Calculated properties

- w-boron nitride in P63mc, #186: r2SCAN+rVV10 V/N 6 Å3/atom [expt.: BN (F-43m): volume = 5.91 Å³/atom (diffraction)]
- AgCrF7 in Imma, #74: r2SCAN+U formation enthalpy -2.0 eV per atom
- vanadium(II) oxide (VO) in P63/mmc, #194: DFT-r2SCAN V/N 11 Å3/atom [expt.: VO (Fm-3m): volume = 8.74 Å³/atom (diffraction)]
- Pb2AlSbO6 in Fm-3m, #225: r2SCANh calculated direct band gap 3.99 eV, theoretical density 9.19 g/cm³, energy relative to competing phases 81 meV per atom
- BaMoO3Br2 in P3m1, #156: r2SCAN+rVV10 theoretical density 3.76 g/cm³, energy relative to competing phases 169 meV per atom, cohesive energy per atom 4.94 eV per atom
- LaMn7O12 in Im-3: PBEsol+DMFT at 600 K relative DMFT spectral weight of the magnetic ions at the poorer gap edge (taken as 0 for no gap or a gap set by a wide band) 0.0 %, site-averaged persistent magnetic moment μ_Mn in DMFT 3.9 μB
- Ba3(AsO4)2 in R-3m: diffusion Monte Carlo on cohesion (with LDA's fixed nodes, against r2SCAN) DMC correction to the cohesive energy -0.01 eV per atom
- Co2(AsO4)F in I41/amd, #141: r2SCAN+rVV10 calculated electronic band gap 1.7 eV
- CuGa in Pm-3m, #221: r2SCAN+rVV10 energy of the top of the occupied d states -3.02 eV
- Li2ZnSiS4 in Pmn21, #31: r2SCAN+rVV10 formation enthalpy -1.2 eV per atom
- CuBS2 in Pna21, #33: DFT-r2SCAN V/N 14 Å3/atom
- Nb3Ni3Si2B in P-62m, #189: DFT-PBE magnetic moment 0.0 μ_B/atom